- ordered Ge₂.₅Si₀.₅N₄ in Pm, monoclinic: DFT-PBE computed widest gap near the Fermi level 2.591 eV, computed gap between filled and empty levels 2.591 eV
- CdZn5O6 in P3m1, neutral Li interstitial, 36-atom cell: DFT-PBE (remark: doubtful) computed widest gap near the Fermi level 0.260 eV
- MgSe2O5 in Pbcn, In substituting for Se, 1 in 8: HSE06+D3(BJ) (remark: doubtful: a missing or small moment may come from starting with too little spin, or none) computed widest gap near the Fermi level 3.605 eV, computed gap between filled and empty levels 0.000 eV, net spin moment of the cell 0.000 μB, largest spin moment on one atom 0.000 μB
- zinc monoxide (ZnO) in P4₂/mnm, tetragonal, neutral point defect V_Zn, 32-atom supercell: DFT (LDA) (remark: doubtful: the moment doesn't fit the electron count, so bands are partly filled on this k-mesh) computed widest gap near the Fermi level 1.085 eV, computed gap between filled and empty levels 0.000 eV [measured: undoped ZnO (adamantine, P63mc): band gap = 3.3 eV (300 K)]
- ordered InGa₀.₅Al₀.₅O₃ in P6̄m2, hexagonal, neutral point defect Ga_In, 30-atom supercell: DFT-PBE computed widest gap near the Fermi level 2.045 eV, computed gap between filled and empty levels 2.045 eV
- InGa₅N₆ in R3, rhombohedral, point defect P_N (site 2 of 4), on 1 of 12 sublattice sites: DFT-PBE computed widest gap near the Fermi level 0.971 eV, computed gap between filled and empty levels 0.971 eV
- ordered Sn₀.₂₅Ge₀.₁₂₅Si₀.₆₂₅ in Cmm2, orthorhombic, neutral point defect Ge_Sn, 32-atom supercell: HSE06@PBE computed widest gap near the Fermi level 0.687 eV, computed gap between filled and empty levels 0.687 eV
- tungsten sulfide selenide (WSeS) in P6̄m2, hexagonal: PBE0 computed widest gap near the Fermi level 1.728 eV, computed gap between filled and empty levels 1.728 eV [measured: WSeS (P3m1): optical gap = 1.9 eV (film, 1 layer, 0 K, photoluminescence)]
- cubic strontium titanium trioxide in Pm3̄m, cubic, point defect Mg_Sr, on 1 of 7 sublattice sites: DFT-PBE computed widest gap near the Fermi level 1.874 eV, computed gap between filled and empty levels 1.874 eV [measured: undoped SrTiO3 (perovskite, Pm-3m): band gap = 3.26 eV]
- MgZnSi2O6 in R3: DFT-HSE06 computed widest gap near the Fermi level 6.655 eV, computed gap between filled and empty levels 6.655 eV
- InGaAl2Sb4 in Pmm2, neutral H interstitial, 32-atom cell: r2SCAN+D3(BJ) computed widest gap near the Fermi level 0.603 eV, computed gap between filled and empty levels 0.000 eV
- CdMgSSe in Pmm2, P substituting for S, 1 in 8: HSE06@PBE computed widest gap near the Fermi level 1.190 eV, computed gap between filled and empty levels 0.994 eV, net spin moment of the cell 1 μB, largest spin moment on one atom 0.220 μB
- Hf3ZrO8 in Pmm2, neutral O vacancy (site 3 of 6), 24-atom cell: HSE06@PBE computed widest gap near the Fermi level 3.410 eV, computed gap between filled and empty levels 2.017 eV
- ordered Sc₀.₅Ga₀.₅N in Cm, monoclinic, +1% biaxial strain in the (112̄0) plane: DFT-r2SCAN computed widest gap near the Fermi level 2.430 eV, computed gap between filled and empty levels 2.430 eV
- ordered Mg₀.₅Cd₀.₅Sn₀.₅Si₀.₅O₃ in R3, rhombohedral, neutral point defect Cd_Sn, 70-atom supercell: HSE06@PBE computed widest gap near the Fermi level 2.867 eV, computed gap between filled and empty levels 1.101 eV, net spin moment of the cell 2 μB, largest spin moment on one atom 0.160 μB
- Ba2CaWO6 in I4/m: HSE06@PBE computed widest gap near the Fermi level 4.765 eV, computed gap between filled and empty levels 4.765 eV [measured: band gap = 3.6 eV (powder, diffuse reflectance)]
- ordered Ge₀.₈Si₀.₂ in I4̄m2, tetragonal: DFT-r2SCAN computed widest gap near the Fermi level 0.594 eV, computed gap between filled and empty levels 0.594 eV [measured: Ge0.8Si0.2 (alloy, Fd-3m): band gap = 0.86 eV (single crystal)]
- Zn2SSe in P-4m2: PBE0@PBE computed widest gap near the Fermi level 3.245 eV, computed gap between filled and empty levels 3.245 eV
- CuAu-ordered Ga₀.₅Al₀.₅N in P4̄m2, tetragonal, neutral point defect Hᵢ, 32-atom supercell: DFT-r2SCAN computed widest gap near the Fermi level 3.207 eV, computed gap between filled and empty levels 0.000 eV
- fluorite cadmium difluoride in Fm3̄m, cubic, neutral point defect Fᵢ, 24-atom supercell: DFT-PBE computed widest gap near the Fermi level 2.756 eV, computed gap between filled and empty levels 0.000 eV [measured: undoped CdF2 (Fm-3m): optical gap = 8.0 eV (reflection spectroscopy)]
- BN in Cmc21, C substituting for N, under +1% of biaxial strain in the (11-20) plane, 1 in 16: GFN1-xTB (tight binding) computed widest gap near the Fermi level 9.253 eV, computed gap between filled and empty levels 0.000 eV [measured: undoped BN (phase not stated): band gap = 6.4 eV (300 K, indirect)]
- ordered Ba₀.₅Ca₀.₅TiO₃ in Amm2, orthorhombic, point defect Cs_Ba, on 1 of 4 sublattice sites: r2SCAN+rVV10 computed widest gap near the Fermi level 2.557 eV, computed gap between filled and empty levels 0.000 eV
- SnHfO4 in Cmmm, neutral Hf-on-Sn antisite, 24-atom cell: GLLB-SC computed widest gap near the Fermi level 5.184 eV, computed gap between filled and empty levels 5.184 eV
- sellaite (magnesium difluoride), point defect S_F, on 1 of 16 sublattice sites: DFT (LDA) computed widest gap near the Fermi level 3.477 eV, computed gap between filled and empty levels 0.512 eV [measured: undoped MgF2 (P42/mnm): optical gap = 11.8 eV (single crystal, approximate one-photon absorption edge)]